[LDA] aluminum gallium phosphide AlGaP2 (P3m1, no. 156): hole eff. mass (directional harmonic avg.) = 0.310 m_0
[GLLB-SC] cadmium sulfide CdS (P63mc, no. 186), (10-10)-plane biaxial strain: +0.5%: hole eff. mass (directional harmonic avg.) = 0.410 m_0 [experiment: unstrained CdS (wurtzite, P63mc): hole mass = 0.8 m_e]
[GGA-PBE] rammelsbergite (NiAs2) (Pnnm), +2.4% biaxial strain in the (001) plane: mean atomic volume = 17.1 Å3/atom [experiment: unstrained NiAs2 (Pnnm): volume = 16.29 Å³/atom (diffraction)]
[PET-OMat-S+D3(BJ) (machine-learned potential)] Hg2SeTe (P3m1, no. 156): E − E(P-4m2) = 6.74 meV atom⁻¹
[r²SCAN] Sr2Mn2ZnAs3 (I4mm) (remark: not the ground state): computed band gap = 0.00 eV
[GGA-PBE] NbWSe4 (P-6m2) (remark: doubtful: it includes the strain energy of another functional's geometry): ΔHf = -0.69 eV per atom
[r²SCAN] Ta6NbC7 (R-3m), at 3 GPa: mean atomic volume = 11.1 Å3/atom
[PBE0@PBE] gallium aluminum oxide GaAlO3 (R-3, no. 148), at a pressure of 12 GPa: computed band gap = 6.82 eV [experiment: GaAlO3 (alloy, R-3c): band gap = 6.45 eV (film, XPS energy-loss onset)]
[HSE] platinum selenide PtSe2, ultrathin sheet: computed band gap = 1.98 eV
[GGA-PBEsol] rhenium manganese aluminum silicide ReMnAl2Si2 (P-4m2, no. 115) (remark: not the ground state): net magnetization = 0.42 μ_B/atom
[GGA-PBEsol] AuBiNTl (R3m, no. 160), at a pressure of 3 GPa: mean atomic volume = 21.9 Å3/atom
[PBE+D3(BJ)] Sb2Se2Te (R-3m, no. 166), (0001)-plane biaxial strain: +2% (remark: without LO-TO splitting): highest-frequency Γ mode without LO–TO splitting = 184 1/cm
[PET-OMat-S (machine-learned potential)] gold selenide AuSe3 (P4/mmm, no. 123) (remark: doubtful: it includes the strain energy of another functional's geometry): ΔHf = 0.11 eV per atom
[r2SCAN+D3(BJ)] GdGa2AlO6 (R3): largest local spin magnetic moment μ_spin = 6.753 μ_B
[r2SCAN+rVV10] YScInN3 (Imm2), +5.4% shear strain between [001] and [100]: electron effective mass m* = 0.42 m_0
[GGA-PBE] HfZr3C4 (C2/m), -1.5% biaxial strain in the (010) plane: computed band gap = 0.00 eV